{"formula": "Hf0.5Zr0.5O2 (polar orthorhombic Pca2₁) doped with Ca on 3.12% of the cation sublattice and charge-balanced by vacancies on 1.56% of O sites", "case": "(111) film at -1% biaxial strain, one quasi-random Zr16Hf15CaO63 cell", "xc": "DFT-LDA", "remark": "not checked against measurements", "lattice constant a [Å]": 5.175, "lattice constant b [Å]": 4.989, "lattice constant c [Å]": 5.019}
{"formula": "perovskite compound SrTiO3", "case": "(110) film clamped to the lattice of BaSnO3, space group Cc, pseudocubic axes a ≤ b", "xc": "GGA-PBEsol", "remark": "not checked against measurements", "lattice constant a [Å]": 3.957, "lattice constant b [Å]": 3.957, "lattice constant c [Å]": 4.122, "volume per formula unit [Å³]": 64.32, "mean bond angle at the anions that join octahedra [degrees]": 164.6, "largest deviation of a cell angle from 90° [degrees]": 4.9}
{"formula": "layered hexagonal (held flat) ZnO with Mg on 41.7% of the cation sites", "case": "stress-free, one quasi-random Zn28Mg20O48 cell", "xc": "DFT-LDA", "remark": "not checked against measurements", "lattice constant a [Å]": 3.414, "lattice constant c [Å]": 4.273}
{"formula": "TaNiB", "sg": "Cmcm", "case": "axes c < a < b", "xc": "r2SCAN meta-GGA", "lattice constant a [Å]": 3.266, "lattice constant b [Å]": 13.210, "lattice constant c [Å]": 3.053}
{"formula": "ZrO2 (polar orthorhombic Pca2₁) doped with Al on 6.25% of the cation sublattice and charge-balanced by vacancies on 1.56% of O sites", "case": "(001) film at +1% biaxial strain, one quasi-random Zr30Al2O63 cell", "xc": "r2SCAN meta-GGA", "remark": "not checked against measurements", "lattice constant a [Å]": 5.329, "lattice constant b [Å]": 5.105, "lattice constant c [Å]": 5.053}
{"formula": "wurtzite Al0.83Sc0.17N with Gd on 8.33% of the cation sites", "case": "stress-free, one quasi-random Al36Sc8Gd4N48 cell", "xc": "r2SCAN+rVV10", "remark": "not checked against measurements", "lattice constant a [Å]": 3.247, "lattice constant c [Å]": 5.049}
{"formula": "L12 Mg3In", "sg": "Pm-3m", "xc": "r2SCAN meta-GGA", "lattice constant a [Å]": 4.4628}
{"formula": "layered hexagonal GaN alloyed with B (16.7% of the cation sublattice), flat layers imposed", "case": "clamped to the wurtzite phase's (0001) plane at +1% biaxial strain, one quasi-random Ga40B8N48 cell", "xc": "GGA-PBEsol", "remark": "not checked against measurements", "lattice constant a [Å]": 3.105, "lattice constant c [Å]": 5.241}
{"formula": "B2 ScIr", "sg": "Pm-3m", "xc": "r2SCAN meta-GGA", "lattice constant a [Å]": 3.212, "lab value": "a = 3.206 Å (diffraction)"}
{"formula": "TiO2:Sc,F (rutile, 1 Sc_Ti + 1 F_O in 16 f.u.)", "case": "lowest arrangement found, stress-free, space group Cm, the ideal rutile cell's axes a ≤ b", "xc": "DFT-LDA", "remark": "not checked against measurements", "lattice constant a [Å]": 4.566, "lattice constant b [Å]": 4.566, "lattice constant c [Å]": 2.935, "volume per formula unit [Å³]": 30.60, "largest deviation of a cell angle from 90° [degrees]": 0.2}
{"formula": "Si-doped wurtzite Al0.75Sc0.25N with Si on 6.25% of cation sites and charge-compensating vacancies on 2.08% of cation sites", "case": "stress-free, one quasi-random Al32Sc12Si3N48 cell", "xc": "GGA-PBEsol", "remark": "not checked against measurements", "lattice constant a [Å]": 3.218, "lattice constant c [Å]": 4.986}
{"formula": "wurtzite AlN with Be on 16.7% of the cation sites and Ge on 16.7% of the cation sites", "case": "stress-free, one quasi-random Al32Be8Ge8N48 cell", "xc": "r2SCAN meta-GGA", "remark": "not checked against measurements", "lattice constant a [Å]": 3.070, "lattice constant c [Å]": 4.942}